Computed values

According to r²SCAN, ScAuGe (P6$_{3}$mc, no. 186) (external pressure of 15 GPa) has a V/N of 17 Å³/atom. When ScAuGe (P63mc) at ambient pressure is measured, the volume is 18.34 Å³/atom (diffraction).
At the PET-MAD-S 1.6 (machine-learned potential) level, In8P6AsSb (Cm) shows a V/N of 27 Å³/atom.
According to PET-OMAD-S (machine-learned potential), Ti$_{2}$CdPb (Pmmm, no. 47) has a V/N of 19 Å³/atom.
According to MACE-MPA-0 (machine-learned potential), Mn$_{3}$FeSi$_{4}$ (R3, no. 146) has a V/N of 12 Å³/atom.
At the GGA-PBE level, ScInAl4N6 (Cm) (-3% biaxial strain in the (001) plane) shows a V/N of 12 Å³/atom.
According to SevenNet-0 (machine-learned potential), SnWO$_{5}$ (I4mm, no. 107) has a V/N of 19 Å³/atom.
At the PET-OMat-S+D3(BJ) (machine-learned potential) level, In$_{4}$Se$_{3}$S (P3m1, no. 156) shows a V/N of 29 Å³/atom.
At the GGA-PBEsol level, MnS (Cmc2$_{1}$, no. 36) shows a V/N of 19 Å³/atom. Experimentally, MnS (F-43m) has a volume of 21.95 Å³/atom (diffraction).
At the GGA-PBEsol level, tetragonal Ba4ScSbTa2O12 (#123) shows a V/N of 14 Å³/atom.
At the r²SCAN level, InAs (ε$_{biax}$ = +1.5% in the (110) plane) shows a V/N of 29 Å³/atom. When unstrained InAs (F-43m) is measured, the volume is 27.79 Å³/atom (diffraction).
According to r²SCAN+D4, CsCl-type LaHg has a V/N of 29 Å³/atom. As measured, it has a volume of 28.25 Å³/atom (diffraction).
According to GGA-PBEsol, Pb$_{2}$HfTiO$_{6}$ (I4/m, no. 87) (ε$_{biax}$ = -0.8% in the (001) plane) has a V/N of 13 Å³/atom.
At the SevenNet-0 (machine-learned potential) level, Mg2ZnS3 (P-3m1) shows a V/N of 17 Å³/atom.
According to MACE-MPA-0 (machine-learned potential), Sr$_{2}$MgB$_{2}$O$_{6}$ (C2/m, no. 12) (ε$_{biax}$ = -1.5% in the (010) plane) has a V/N of 12 Å³/atom. When unstrained Sr2MgB2O6 (C2/m) is measured, the volume is 11.35 Å³/atom (113 K, diffraction).
According to WC, B2 AuZn (Pm-3m, no. 221) has a V/N of 15 Å³/atom. In the lab, it shows a volume of 15.48 Å³/atom (diffraction).
According to PET-OMAD-S (machine-learned potential), InAl2BP4 (P3m1) (+1.5% uniaxial strain along [0001]) has a V/N of 19 Å³/atom.
According to GGA-PBEsol, SnGe$_{3}$Te$_{4}$ (C2/m, no. 12) (-1.6% [001] uniaxial strain) has a V/N of 27 Å³/atom.
At the GGA-PBEsol level, Sb (Pm-3m, no. 221) shows a V/N of 29 Å³/atom. When Sb (Pm-3m) is measured, the volume is 31.55 Å³/atom (diffraction).
At the PET-OMat-S (machine-learned potential) level, cubic inverse perovskite Ba$_{3}$NSb shows a V/N of 34 Å³/atom.
At the PET-OMat-S+D3(BJ) (machine-learned potential) level, GaAl$_{5}$As$_{6}$ (Pmm2, no. 25) (ε$_{biax}$ = +3% in the (001) plane) shows a V/N of 23 Å³/atom.
At the r²SCAN level, HfTiMo$_{2}$ (P2/m, no. 10) shows a V/N of 17 Å³/atom.
According to GGA-PBE, Sr$_{2}$TiSnO$_{6}$ (Fm-3m, no. 225) has a V/N of 13 Å³/atom.
At the r²SCAN level, PdAu (Imm2, no. 44) shows a V/N of 16 Å³/atom.
According to PET-OMat-S (machine-learned potential), zinc blende ZnS (F-43m, no. 216) (ε$_{biax}$ = +0.75% in the (110) plane) has a V/N of 20 Å³/atom. When unstrained ZnS (F-43m) is measured, the volume is 20.51 Å³/atom (diffraction).